{"compound": "F8SiSr2", "space_group": "C2/m, #12", "system": "+2% [001] uniaxial strain", "method": "GGA-PBEsol", "remark": "without LO-TO splitting", "top optical phonon [cm-1]": 789}
{"compound": "ferroelectric LiNbO3", "space_group": "R3c, #161", "system": "(11-20) in-plane biaxial strain of +0.5%", "method": "GGA-PBEsol", "energy relative to the unstrained cell [meV/atom]": 0.394, "mean in-plane stress, positive in tension [GPa]": 1.192}
{"compound": "ordered Sn0.125Ge0.25Si0.625", "space_group": "Pmm2, #25", "method": "DFT-LDA", "lowest optical phonon at the zone centre (negative if imaginary) [cm⁻¹]": 66.47}
{"compound": "Ti3Zn", "space_group": "Pm-3n, #223", "method": "HSE06 hybrid DFT", "energy of formation [eV/atom]": -0.1}
{"compound": "ordered Hg0.2Zn0.8S0.2Se0.8", "space_group": "R3m, #160", "system": "(10-10) in-plane biaxial strain of -0.5%", "method": "Stillinger-Weber (force field)", "remark": "without LO-TO splitting", "top optical phonon [cm-1]": 433}
{"compound": "CuNi2Y3", "space_group": "P4/mmm, #123", "method": "r2SCAN meta-GGA", "energy of formation [eV/atom]": -0.3}
{"compound": "Mg5SSe4", "space_group": "I4/mmm", "system": "+1.5% biaxial strain in the (001) plane", "method": "GGA-PBEsol", "lowest optical phonon at the zone centre (negative if imaginary) [cm⁻¹]": 63.63, "mean electronic relative permittivity": 6.413, "long-wavelength refractive index (mean over directions)": 2.532, "birefringence (extraordinary less ordinary index)": -0.023}
{"compound": "Ga2C", "space_group": "P63/mmc", "method": "HSE06 hybrid DFT", "remark": "without LO-TO splitting", "top optical phonon [cm-1]": 568}
{"compound": "Ca2MgO6Te", "space_group": "C2/m, #12", "method": "r2SCAN+D3(BJ)-ATM", "static permittivity": 15}
{"compound": "ordered Si0.5Ge0.5", "space_group": "P21, #4", "experimental value": "Si0.5Ge0.5 (diamond-type random alloy, Fd-3m): highest zone-centre phonon 490 cm⁻¹ (film, 300 K, Raman scattering)", "method": "GGA-PBEsol", "remark": "without LO-TO splitting", "top optical phonon [cm-1]": 472}
{"compound": "Cu2GeTe3", "space_group": "P31m, #157", "method": "PET-OMat-S (machine-learned potential)", "volume [Å³/atom]": 28}
{"compound": "Al5N6Sc", "space_group": "P-4m2, #115", "method": "MS1", "mean electron mass [m_e]": 0.56}
{"compound": "ScVB4", "space_group": "Immm", "method": "GGA-PBEsol", "lowest optical phonon at the zone centre (negative if imaginary) [cm⁻¹]": 303.3, "electron-phonon coupling constant λ": 0.103, "electrons' mean free path at 300 K [nm]": 26.83}
{"compound": "O12SeTe3", "space_group": "P2, #3", "method": "GGA-PBEsol", "highest zone-centre vibration of the computed cell [cm⁻¹]": 779.3, "energy of mixing from TeO3 and SeO3 in the Pnna structure [meV/atom]": 7.390, "hole mass (harmonic mean over directions) [m_e]": 2.527}
{"compound": "ordered Mg0.75Cd0.25O", "space_group": "Pmmm, #47", "system": "under uniaxial strain of +1.5% in the [100] direction, other dimensions fixed", "method": "HSE06 hybrid DFT", "calculated band gap [eV]": 3.4}
{"compound": "TiCoGe", "space_group": "P63/mmc", "method": "r2SCAN meta-GGA", "calculated band gap [eV]": 0.0}
{"compound": "F", "space_group": "P21/c, #14", "method": "rVV10", "remark": "doubtful", "lattice constant a [Å]": 3.650, "lattice constant b [Å]": 3.152}
{"compound": "InNi9Sb2", "space_group": "P-3m1, #164", "method": "r2SCAN+rVV10", "density of states within about 0.4 eV of the Fermi level [states/eV per atom]": 0.644}
{"compound": "orthorhombic LaO4Ta", "system": "(010) in-plane biaxial strain of -2.4%", "experimental value": "unstrained LaO4Ta (monoclinic P21/c): electronic permittivity 4.63 (ceramic, 300 K, infrared reflectivity fit)", "method": "r2SCAN+D3(BJ)-ATM", "mean electronic relative permittivity": 4.679, "long-wavelength refractive index (mean over directions)": 2.163}
{"compound": "BeMg3S3Se", "space_group": "R3m, #160", "method": "r2SCAN meta-GGA", "volume [Å³/atom]": 21}
{"compound": "MnNiSe2", "space_group": "P-4m2, #115", "method": "rVV10", "elastic constant C12 [GPa]": 36.48, "elastic constant C13 [GPa]": 32.95, "elastic constant C33 [GPa]": 50.23, "elastic constant C44 [GPa]": 11.60, "largest spin moment on one atom [μB]": 0.732, "Poisson's ratio (Hill average)": 0.294}
{"compound": "Al3AsNP", "space_group": "P3m1, #156", "method": "AM05", "volume [Å³/atom]": 18}
{"compound": "Al2PdV", "space_group": "P4/mmm, #123", "method": "r2SCAN meta-GGA", "density [g/cm³]": 6.190, "mean distance to the nearest neighbour [Å]": 2.669, "lattice constant a [Å]": 4.016, "lattice constant c [Å]": 3.515, "mean distance from the Pd site to its 12 nearest neighbours [Å]": 2.726}
{"compound": "CdHg3Mg2Sc6", "space_group": "Cmmm, #65", "method": "MGGAC", "density of states within about 0.4 eV of the Fermi level [states/eV per atom]": 0.805}